Calculated properties

crystal	space group	case	observed	functional	cell volume per atom [Å3/atom]
ZrNbAlGa3	R3m	-	-	GGA-PBEsol	15.9
tetragonal BaMg₂In₂	No. 139	-	-	HSE	30.1
tetragonal Zr₂NbC₃	No. 139	-	-	MS0	12.4
orthorhombic PtAg₂	No. 63	-	-	PET-OMAD-S (machine-learned potential)	16.0
La3RhZn2	P4/mmm	-	-	HSE	25.6
tetragonal CaMgBiH	No. 129	-	-	r²SCAN	22.0
rhombohedral ordered In₀.₂Ga₀.₈Sb	No. 160	under biaxial strain of -1.2% in the (0001) plane	-	r²SCAN	29.5
tetragonal Zr₂Pt₂GaSb	No. 122	-	-	GGA-PBEsol	20.3
monoclinic Ba₃CaAg₄Sn₄	No. 5	-	-	r²SCAN	28.8
VRuBi	F-43m	-	-	WC	19.0
hexagonal SrZnSi	No. 194	-	-	r²SCAN+D4	23.6
rhombohedral Ga₄NP₂Sb	No. 160	-	-	HSE	20.0
monoclinic ZnWO₄	-	-1.2% uniaxial strain parallel to [001]	unstrained ZnWO4 (P2/c): volume = 11.03 Å³/atom (diffraction)	DFT-LDA	10.6
tetragonal ordered Sn₀.₅Ge₀.₅Se₂	No. 82	-	-	r²SCAN	30.4
orthorhombic Ce₂Co₂Si₅Ge	No. 38	-	-	GGA-PBEsol	15.9
cubic RbNaO	No. 216	-	-	GGA-PBEsol	20.3
trigonal LaZrNi₂Ge₂	No. 164	-	-	HSE	18.3
tetragonal SrAu₂CuSn	No. 119	-	-	r²SCAN	22.5
Cd5MgSe4Te2	P3m1	-	-	GGA-PBEsol	29.7
perovskite LaScO₃	-	+2.4% uniaxial strain parallel to [010]	unstrained LaScO3 (Pnma): volume = 13.31 Å³/atom (diffraction)	PET-MAD-S 1.6 (machine-learned potential)	13.4
monoclinic BePb₂Sn₃Te₆	No. 12	-	-	GGA-PBEsol	30.0
cubic YRhTe	No. 216	under biaxial strain of -0.8% in the (111) plane	-	GGA-PBEsol	22.2
tetragonal La₂W₄PbSiGe₂C₂	No. 107	-	-	r²SCAN	17.6
monoclinic MgAg₂Al₂	No. 12	P = 1.5 GPa	-	HSE	17.4
tetragonal ordered Mg₀.₅Zn₀.₅S	No. 115	under biaxial strain of +1% in the (001) plane	-	r²SCAN	21.2
orthorhombic ScTiIn	No. 63	-	-	GGA-PBEsol	20.2
Pt2Mo-type MoNi₂	No. 71	under biaxial strain of -1.5% in the (001) plane	-	HSE	11.7
trigonal In₄GaAlN₆	No. 156	-	-	PET-OMAD-S+D3(BJ) (machine-learned potential)	13.7
rhombohedral V₂GaC	No. 160	-	-	vdW-DF2	12.7
Ag2ZnSnS4	Pc	+1.5% biaxial strain in the (001) plane	-	GGA-PBEsol	22.6
tetragonal B₃As₂Sb	No. 115	-	-	PET-MAD-S 1.6 (machine-learned potential)	15.1
Ca4Mg2BiAsSb2	Pm	-	-	PET-MAD-S 1.6 (machine-learned potential)	28.8